{"formula": "Zn2PBr", "sg": "P-6m2, hexagonal", "xc": "LDA", "remark": "doubtful: it includes the strain energy of another functional's geometry", "formation energy [eV atom⁻¹]": 0.10}
{"formula": "KBe2BO3F2", "sg": "R32, rhombohedral", "case": "relaxed from C2", "xc": "LDA", "computed smallest direct gap [eV]": 5.970, "experiment": "optical gap 8.43 eV (UV absorption edge)"}
{"formula": "Pb2HfTiO6", "sg": "R3m, rhombohedral", "xc": "GGA-PBEsol", "electron effective mass [mₑ]": 0.95}
{"formula": "PtNiSi", "sg": "P63/mmc, hexagonal", "xc": "GGA-PBE", "DOS at the Fermi level [states/eV per atom]": 0.542}
{"formula": "Li2ZrN2 (lithium zirconium nitride)", "sg": "P-3m1, trigonal", "case": "+3% uniaxial deformation along [11-20], cell otherwise fixed", "xc": "GGA-PBEsol", "remark": "without LO-TO splitting", "highest Γ-point phonon frequency [1/cm]": 610}
{"formula": "Zr2Sn2SSe7", "case": "freestanding sheet, uniaxial strain ε_yy = -1.2%, y in-plane and ⊥ shortest lattice vector", "xc": "GGA-PBEsol", "in-plane strain perpendicular to the loading direction [%]": 0.485}
{"formula": "InAl2AsBi2", "sg": "Cm", "xc": "r²SCAN", "mass density [g/cm3]": 5.993, "mean distance to the closest neighbouring atom [Å]": 2.604, "a [Å]": 14.66, "unit-cell parameter b [Å]": 4.405, "cell length c [Å]": 6.259, "angle between the a and c axes of the conventional cell [deg]": 114.9}
{"formula": "PtCu2Al3", "sg": "Fmm2, orthorhombic", "xc": "GGA-PBEsol", "density of states within about 0.2 eV of the Fermi energy [states/eV per atom]": 0.356}
{"formula": "CoNi3Si8", "sg": "C2/m, monoclinic", "xc": "GGA-PBE", "minimum first-shell coordination distance d_min of Ni [Å]": 2.326, "longest Ni bond length in the first coordination shell [Å]": 2.366}
{"formula": "TaWMoN3", "sg": "R3, rhombohedral", "case": "ε_biax = +4.5% in the (0001) plane, all other strains zero", "xc": "r²SCAN", "E_strain [meV atom⁻¹]": 97.09, "mean in-plane stress σ_∥ (positive = tensile) [GPa]": 30.15}
{"formula": "AgIn", "sg": "C2/m, monoclinic", "case": "ε_biax = +3% in the (001) plane, all other strains zero", "xc": "r²SCAN", "mean distance to the closest neighbouring atom [Å]": 2.881, "minimum first-shell coordination distance d_min of In [Å]": 2.881, "longest In bond length in the first coordination shell [Å]": 3.195}
{"formula": "SnTiSe4", "case": "freestanding sheet, keeping the SnGeSe4 lattice", "xc": "GGA-PBEsol", "mean distance to the closest neighbouring atom [Å]": 2.583, "vertical height h between the lowest and highest atoms [Å]": 3.146, "average nearest-neighbor distance at the 6-coordinate Ti site [Å]": 2.568}
{"formula": "LaScBr4Cl2", "sg": "Pm, monoclinic", "case": "+0.75% uniaxial deformation along [001]", "xc": "PET-OMat-S+D3(BJ) (machine-learned potential)", "volume per atom [A^3/atom]": 28.7}
{"formula": "Al4PAs2Sb", "sg": "Pmm2, orthorhombic", "case": "+2% (001) biaxial strain", "xc": "GGA-PBEsol", "longest P bond length in the first coordination shell [Å]": 2.435, "out-of-plane strain normal to (001) [%]": -2.121}
{"formula": "Li3SbO4 (lithium orthoantimonate)", "sg": "Pmn21, orthorhombic", "case": "at 3 GPa", "xc": "GGA-PBEsol", "electron effective mass [mₑ]": 0.51}
{"formula": "NbMnCo3Cu3", "sg": "P-4m2", "xc": "SevenNet-l3i5 (machine-learned potential)", "compression modulus [GPa]": 124}